[WC] NaLiTa2O6 (R3): mean atomic volume = 12.0 A^3/atom
[rev-vdW-DF2] Ta2O5 (Cmmm): mean atomic volume = 13.7 A^3/atom; vs observed: Ta2O5 (Pmmm): volume 12.73 Å³/atom (diffraction)
[LDA] GeAs2S2Te2 (R3m): mean atomic volume = 22.5 A^3/atom
[r²SCAN+rVV10] TiReTe4 (P-6m2), pressure: 4 GPa: mean atomic volume = 24.7 A^3/atom
[LDA] KTiPCl (R3m): mean atomic volume = 20.8 A^3/atom
[GGA-PBEsol] LiAuF6 (R-3), -0.8% biaxial strain in the (0001) plane: mean atomic volume = 12.5 A^3/atom
[GGA-PBE] Nd2NiO4 (I4/mmm) (remark: not the ground state): mean atomic volume = 12.8 A^3/atom; vs observed: volume 12.96 Å³/atom (diffraction)
[MACE-MPA-0+D3(BJ) (machine-learned potential)] Bi2Ru2O7 (Fd-3m), -1.5% biaxial strain in the (110) plane: mean atomic volume = 12.5 A^3/atom
[LDA] Y6ScInN8 (C2/m): mean atomic volume = 13.4 A^3/atom
[LDA] Zr4Fe6AlSb (P-3m1), spin-restricted: mean atomic volume = 14.3 A^3/atom
[GGA-PBEsol] Ti5C2N3 (R-3m): mean atomic volume = 9.5 A^3/atom
[PET-OMat-S (machine-learned potential)] WMo2N3 (P63/mmc), -1.6% biaxial strain in the (0001) plane: mean atomic volume = 9.9 A^3/atom
[GGA-PBE] CoCu (P3m1), -1.5% equibiaxial strain in (0001): mean atomic volume = 11.2 A^3/atom
[PBE+U] Li3InMn2O6 (C2/m): mean atomic volume = 10.2 A^3/atom
[GGA-PBE] fcc Al, pressure: 1.5 GPa: mean atomic volume = 16.1 A^3/atom; vs observed: Al (Fm-3m) at ambient pressure: volume 16.60 Å³/atom (diffraction)
[GGA-PBE] InAlPAs (R3m): mean atomic volume = 25.0 A^3/atom
[GGA-PBEsol] Ga3P2As (Cc), -1% equibiaxial strain in (001): mean atomic volume = 20.6 A^3/atom
[PET-MAD-S 1.6 (machine-learned potential)] Ca2Y2CP2 (P-6m2): mean atomic volume = 24.7 A^3/atom
[GGA-PBE] CSi5 (Imm2): mean atomic volume = 16.5 A^3/atom
[PET-OMAD-S (machine-learned potential)] BAlNSb (P3m1), pressure: 4 GPa: mean atomic volume = 14.0 A^3/atom
[GGA-PBEsol] PdNiGe2 (P21/m), +2% equibiaxial strain in (001): mean atomic volume = 14.7 A^3/atom
[r²SCAN] L10 PdFe: mean atomic volume = 13.7 A^3/atom
[GGA-PBE] BaCaZr2O6 (P4/mmm): mean atomic volume = 14.6 A^3/atom
[PET-MAD-S 1.6 (machine-learned potential)] Sn3PtS8 (R-3m): mean atomic volume = 23.0 A^3/atom
[GGA-PBEsol] AuGa2 (Fm-3m): mean atomic volume = 18.8 A^3/atom; vs observed: volume 18.57 Å³/atom (diffraction)
[PET-OMat-S (machine-learned potential)] K2LiBiCl6 (P4/mmm): mean atomic volume = 31.7 A^3/atom
[r²SCAN] W4SiGe5 (Imm2): mean atomic volume = 20.4 A^3/atom
[PET-OMat-S+D3(BJ) (machine-learned potential)] SrTiO3 (R3m), +1.5% equibiaxial strain in (11-20): mean atomic volume = 12.3 A^3/atom; vs observed: unstrained SrTiO3 (Pm-3m): volume 11.85 Å³/atom (diffraction)
[SevenNet-0 (machine-learned potential)] In2AlAs3 (P3m1): mean atomic volume = 27.5 A^3/atom
[MEAM (force field)] 2H-SiC, -3% axial strain in the [1-100] direction: mean atomic volume = 10.2 A^3/atom; vs observed: unstrained SiC (P63mc): volume 10.34 Å³/atom (diffraction)
[LDA] ScSbTe3 (Cm), pressure: 1 GPa: mean atomic volume = 27.9 A^3/atom
[PET-OMAD-S (machine-learned potential)] NaBiHf2O6 (P4/mmm), pressure: 5 GPa: mean atomic volume = 13.1 A^3/atom